First-principles data

Formula & Symmetry & Case & Functional & Remark & Result & expt. \\
\hline
YLuN$_2$ & P$\bar{3}$m1 & pressure: 16 GPa & rSCAN & - & atomic volume 12.9 Å3/atom & - \\
hexagonal tantalum disilicide & - & - & DFT-PBEsol & - & elastic modulus C$_{33}$ 486.7 GPa; elastic modulus C$_{44}$ 140.4 GPa; VRH Poisson's ratio 0.195; polycrystalline P-wave velocity 6.604 km/s; aggregate shear-wave velocity V$_S$ 4.064 km/s; Debye temperature derived from elastic moduli 549.2 K & C33 = 467.7 GPa (resonant ultrasound spectroscopy), C44 = 143.7 GPa (resonant ultrasound spectroscopy), Poisson's ratio = 0.1892 (single crystal, resonant ultrasound spectroscopy), Debye temperature = 552 K (from elastic constants by resonant ultrasound spectroscopy) \\
Ti2PtNiSi2 & R3m & - & DFT-HSE06 & - & calculated lowest direct band-gap energy E$_{dir}$ 1.796 eV; median optical transition energy 3.498 eV & - \\
Mn2GeBr6 & P-31m & P-31m order with 33% unlike pairs & rev-vdW-DF2 & - & enthalpy of formation -0.91 eV per atom & - \\
TiRuAs & P$\bar{6}$2m & in the unit cell of TiFeAs & PBEsol+SOC & - & density of electronic states g(E) within roughly 0.2 eV on either side of the Fermi level 0.687 states/eV per atom & - \\
Mg$_4$La$_4$CdAg$_3$In$_4$ & P$\bar{4}$3m & - & GAM & - & density of electronic states g(E) within roughly 0.4 eV on either side of the Fermi level 0.781 states/eV per atom & - \\
RbFeO$_6$I & P312 & pressure: 20 GPa & BLYP & - & magnetic moment per atom 0.22 Bohr magnetons per atom & - \\
Co$_3$Ni$_2$ & R$\bar{3}$m & - & EAM (force field) & - & atomic volume 11.1 Å3/atom & - \\
FeAsP & P2/m & - & WC & doubtful: the gap is so narrow that the bands may be inverted & electron effective mass 1.23 m₀ & - \\
C54 TiGe2 & Fddd & -1.5% uniaxial strain along [010] & optB88-vdW & - & calculated band gap 0.00 eV & unstrained TiGe2 (Fddd): band gap = 0 eV (metallic, no gap) \\
BaSrCo4P8 & P4/mmm & +3% biaxial strain in the (001) plane & optB86b-vdW & - & atomic volume 17.6 Å3/atom & - \\
MgHg$_3$S$_2$Se$_2$ & R3m & - & DFT-PBEsol & - & elastic modulus C$_{44}$ 13.06 GPa; VRH Poisson's ratio 0.373; polycrystalline P-wave velocity 3.332 km/s; aggregate shear-wave velocity V$_S$ 1.500 km/s; Debye temperature derived from elastic moduli 169.0 K & - \\